DFT results

hexagonal lutetium gold germanide LuAuGe (P6_3mc, #186), +3% isotropic strain within the (0001) plane by PBEsol (remark: doubtful) => e-ph resistivity at room temperature (I ∥ ab) 41.49 μΩ·cm, phonon-limited resistivity along the c axis at room temperature 106.3 μΩ·cm, λe-ph 0.150, mean free path of electrons at room temperature 15.14 nm; vs measured: unstrained LuAuGe (P63mc): resistivity = 90 μΩ cm (polycrystal, 300 K)
NiAs-type palladium monotelluride, -1.5% isotropic strain within the (0001) plane by PBEsol => e-ph resistivity at room temperature (I ∥ ab) 27.60 μΩ·cm, phonon-limited resistivity along the c axis at room temperature 17.10 μΩ·cm, λe-ph 0.641, mean free path of electrons at room temperature 5.522 nm; vs measured: unstrained PdTe (NiAs-type hexagonal, P63/mmc): resistivity = 61.7 μΩ cm (single crystal, 300 K, four-probe resistivity); unstrained PdTe (P63/mmc): electron–phonon coupling constant = 0.7 (polycrystal, by McMillan's formula, McMillan formula from Tc and a Debye temperature of 200 K)
YAuSn (P63mc), on the lattice of YAuGe by PBEsol (remark: doubtful) => e-ph resistivity at room temperature (I ∥ ab) 31.44 μΩ·cm, phonon-limited resistivity along the c axis at room temperature 90.19 μΩ·cm, λe-ph 0.380, mean free path of electrons at room temperature 72.10 nm
HfWN (P3m1), on the lattice of HfWC by r2SCAN => e-ph resistivity at room temperature (I ∥ ab) 39.27 μΩ·cm, phonon-limited resistivity along the c axis at room temperature 24.59 μΩ·cm, λe-ph 0.733, mean free path of electrons at room temperature 3.913 nm
Pt2Ga3 (P-3m1), on the lattice of Pt2Al3 by PBEsol => e-ph resistivity at room temperature (I ∥ ab) 12.52 μΩ·cm, phonon-limited resistivity along the c axis at room temperature 26.44 μΩ·cm, λe-ph 0.371, mean free path of electrons at room temperature 11.68 nm
HfWTiC3 (P3m1), on the lattice of HfWVC3 by PBEsol => e-ph resistivity at room temperature (I ∥ ab) 52.17 μΩ·cm, phonon-limited resistivity along the c axis at room temperature 41.70 μΩ·cm, λe-ph 0.951, mean free path of electrons at room temperature 4.193 nm
copper, -0.8% isotropic strain within the (001) plane by r2SCAN => e-ph resistivity at room temperature (I ∥ ab) 1.692 μΩ·cm, phonon-limited resistivity along the c axis at room temperature 1.685 μΩ·cm, λe-ph 0.124, mean free path of electrons at room temperature 40.18 nm; vs measured: unstrained Cu (Fm-3m): resistivity = 1.72 μΩ cm (OFHC copper), electron–phonon coupling constant = 0.08 (femtosecond pump-probe reflectivity); unstrained Cu (fcc, Fm-3m): resistivity = 1.69 μΩ cm (298 K)
trigonal copper dialuminide (P-3m1, #164) by r2SCAN => e-ph resistivity at room temperature (I ∥ ab) 4.097 μΩ·cm, phonon-limited resistivity along the c axis at room temperature 7.911 μΩ·cm, λe-ph 0.266, mean free path of electrons at room temperature 22.46 nm; vs measured: CuAl2 (I4/mcm): resistivity = 6.5 μΩ cm (295 K); CuAl2 (θ, body-centred tetragonal, I4/mcm): resistivity = 7 μΩ cm (293 K)
body-centered cubic vanadium, +1.5% [001] uniaxial strain by r2SCAN (remark: doubtful) => e-ph resistivity at room temperature (I ∥ ab) 30.32 μΩ·cm, phonon-limited resistivity along the c axis at room temperature 30.84 μΩ·cm, λe-ph 1.900, mean free path of electrons at room temperature 1.340 nm; vs measured: unstrained V (Im-3m): resistivity = 19.5 μΩ cm, electron–phonon coupling constant = 0.59 (empirical value); unstrained V (bcc, Im-3m): resistivity = 19.6 μΩ cm (293 K)
rock-salt lanthanum antimonide, -2% isotropic strain within the (001) plane by PBEsol (remark: doubtful) => e-ph resistivity at room temperature (I ∥ ab) 31.79 μΩ·cm, phonon-limited resistivity along the c axis at room temperature 37.36 μΩ·cm, λe-ph 0.086, mean free path of electrons at room temperature 27.93 nm
AlB2-type scandium diboride by r2SCAN => e-ph resistivity at room temperature (I ∥ ab) 8.451 μΩ·cm, phonon-limited resistivity along the c axis at room temperature 9.391 μΩ·cm, λe-ph 0.319, mean free path of electrons at room temperature 13.47 nm; vs measured: resistivity = 55 μΩ cm, resistivity = 15 μΩ cm (295 K)
trigonal AlAg intermetallic (P3m1, #156) by r2SCAN => e-ph resistivity at room temperature (I ∥ ab) 8.562 μΩ·cm, phonon-limited resistivity along the c axis at room temperature 9.483 μΩ·cm, λe-ph 0.379, mean free path of electrons at room temperature 16.31 nm
tetragonal scandium titanium nitride ScTiN2 (P4/mmm, #123), SL with (m, n) = (1, 1) by r2SCAN => e-ph resistivity at room temperature (I ∥ ab) 22.87 μΩ·cm, phonon-limited resistivity along the c axis at room temperature 15.19 μΩ·cm, λe-ph 0.552, mean free path of electrons at room temperature 5.569 nm
body-centered tetragonal indium by r2SCAN => e-ph resistivity at room temperature (I ∥ ab) 10.10 μΩ·cm, phonon-limited resistivity along the c axis at room temperature 10.72 μΩ·cm, λe-ph 1.243, mean free path of electrons at room temperature 7.258 nm; vs measured: resistivity = 8.33 μΩ cm (in the basal plane, 298 K), resistivity = 8 μΩ cm (tetragonal, single crystal, along c, 298 K), electron–phonon coupling constant = 0.81
TiS (P4/nmm) by PBEsol => e-ph resistivity at room temperature (I ∥ ab) 29.67 μΩ·cm, phonon-limited resistivity along the c axis at room temperature 220.6 μΩ·cm, mean free path of electrons at room temperature 2.339 nm
trigonal vanadium niobium carbide VNbC (P3m1, #156), in the TaNbC lattice by PBEsol => e-ph resistivity at room temperature (I ∥ ab) 55.10 μΩ·cm, phonon-limited resistivity along the c axis at room temperature 49.00 μΩ·cm, λe-ph 0.266, mean free path of electrons at room temperature 5.582 nm